First-principles data

Calculations on SiGeC14 in Imm2 with CHGNet 0.3.0 (machine-learned potential) yield a mean atomic volume of 6.8 Å^3/atom.
Calculations on YLa3O6 in #6 (-1% biaxial strain in the (001) plane) with r2SCAN (remark: doubtful) yield a mh* (harmonic average over directions) of 1.631 m_e.
Calculations on β-indium monoselenide with HSE06@PBE yield a computed energy band gap of 0.98 eV. Measurements on it find a band gap of 1.27 eV (300 K, optical absorption).
Calculations on TaNbP2 in Imm2 (+0.8% biaxial strain in the (001) plane) with PBE (remark: without LO-TO splitting) yield a highest-frequency Γ mode without LO–TO splitting of 388 cm⁻¹.
Calculations on 1T-ferrous chloride in #164 (on the lattice of FeBr2) with vdW-DF yield an average DOS within approximately ±0.2 eV of the Fermi level of 1.347 states/eV per atom, an average vF of 0.794 10⁵ m/s, an electron spin polarization in an energy window around EF of -100 % and a max. atomic spin moment ms of 3.649 μ_B. Experiment gives unstrained FeCl2 (R-3m) an ordered moment of 4.2 μB (for Fe, 4.2 K).
Calculations on Os4GeSi3 in #146 with PBE (remark: doubtful) yield an effective mass of electrons of 1.27 m_e.
With PBEsol, we obtain for AlGaSb2 in #156 an arithmetic mean of the Voigt and Reuss shear moduli of 29.02 GPa, a Young's modulus (Voigt–Reuss–Hill average) of 73.55 GPa, a C11 of 95.88 GPa, a C12 of 35.02 GPa, a C13 of 25.05 GPa and a C33 of 111.8 GPa.
With PET-OMAD-S (machine-learned potential), we obtain for Ga3NSb2 in #156 a mean atomic volume of 22.4 Å^3/atom.